* defect chalcopyrite ZnGa2S4 in I-4, neutral Ga vacancy (site 2 of 2), 35-atom cell: DFT (r2SCAN) average displacement of first-nearest-neighbor atoms away from the defect site -0.027 Å, maximum host-atom displacement Δr_max 0.062 Å
* Sr3Si6N2O12 in P-3: DFT (r2SCAN) mean atomic volume 12.8 A^3/atom
* TaS2, 2D sheet, with +4% equibiaxial strain applied in the sheet plane: DFT (r2SCAN) calculated HOMO-LUMO energy gap ΔE_HL 0.000 eV
* cubic CdS in F-43m, (110) slab, 18.7-Å-thick slab: PBE+D3 ionization potential (IP) 6.01 eV [experiment: CdS (phase not stated): ionisation energy = 6.7 eV (single crystal, (110) face, 1x1 surface)]
* chalcopyrite AgGaTe2: SevenNet-l3i5 (machine-learned potential) mean atomic volume 31.7 A^3/atom [experiment: volume = 29.51 Å³/atom (diffraction)]
* Ti4S4TeSe3, chlorine-on-selenium substitution (ClSe) in a sheet, substitution level 1/9: DFT-PBEsol cell length a 6.854 Å, thickness t measured between outermost atomic centres 3.267 Å, mean dopant–neighbour distance over the 3 closest atoms 2.529 Å, relative variation of the area per atom -0.411 %
* hexagonal WSi2 in P6222, (0001) slab, 8.8-Å-thick slab: RPBE (remark: doubtful: it includes the strain energy of another functional's geometry) surface formation energy 1.80 J/m²
* L10 NiCu, (110) slab, 3.5-Å-thick slab: DFT-PBE avg. NN distance r_NN 2.427 Å, slab thickness between the outermost nuclei 1.802 Å, shortest interatomic distance 2.379 Å
* YScInN3, (010)-oriented film, thickness: approx. 7 Å, indexing: ordered cell, substitution: Lu for outermost Y: LAK ionization potential (IP) 4.27 eV
* CoNiSi4 in P4/mmm, manganese-on-cobalt substitution (MnCo), substitution level 1/4: revPBE (remark: doubtful: it includes the strain energy of another functional's geometry) ΔE_sub 1.07 eV
* AlInB4N6 in Cm: PET-MAD-S 1.6 (machine-learned potential) incompressibility 175 GPa
* SrH2 in Fm-3m, (111) surface, 6.8 Å film: WC (remark: doubtful: it includes the strain energy of another functional's geometry) surface formation energy 0.34 J/m²
* In2GaSb3 in Imm2, (100) slab, 6.8-Å-thick slab: DFT (r2SCAN) electron affinity (EA) 4.40 eV
* TaSSe in P63mc, neutral tantalum monovacancy (VTa), supercell of 24 atoms: rev-vdW-DF2 mean density of states in a window of roughly ±0.4 eV centred on E_F 0.548 states/eV per atom
* NaCl, (110) slab, 15.8-Å-thick slab: HSE06@PBE calculated smallest direct gap 5.686 eV [experiment: bulk NaCl (rock-salt, Fm-3m): band gap = 8.5 eV (approximate)]
* ZrTiS3Se in P3m1, phosphorus-on-selenium substitution (PSe), substitution level 1/4: r2SCAN+D3(BJ) (remark: doubtful) net spin magnetization integrated over the cell 0.312 μ_B, highest spin moment of any atom 0.079 μ_B
* CoAuTl2Al2 in R-3m: SevenNet-l3i5 (machine-learned potential) ΔE_f -0.10 eV atom⁻¹
* LaRhGe3 in I4mm, (100) surface, 4.5 Å film: DFT-PBE avg. NN distance r_NN 2.634 Å, slab thickness between the outermost nuclei 2.652 Å, shortest interatomic distance 2.475 Å
* ZrSiO4, (001)-oriented film, thickness t ≈ 8 Å: HSE06@PBE calculated band gap 6.24 eV
* Pb2GeSi3C3Sn3 in Cm: DFT (LDA) mean atomic volume 20.7 A^3/atom
* ordered Sn0.5Si0.5O2 in Pmn21, (100) slab, 8.9-Å-thick slab: PBE+D3(BJ) (remark: doubtful: it includes the strain energy of another functional's geometry) surface formation energy 1.46 J/m²
* HfPtGe2 in Pmn21, (100) slab, 7.7-Å-thick slab: rev-vdW-DF2 electron work function 4.59 eV
* Mg5AgAuZn5 in Pm: DFT-PBE enthalpy of mixing ΔH_mix from the Pm end members Mg5Ag2Zn5 and Mg5Au2Zn5 -5.375 meV per atom
* ZrTaNbGa9 in Cm: DFT-PBE (remark: doubtful: it includes the strain energy of another functional's geometry) ΔE_f -0.31 eV atom⁻¹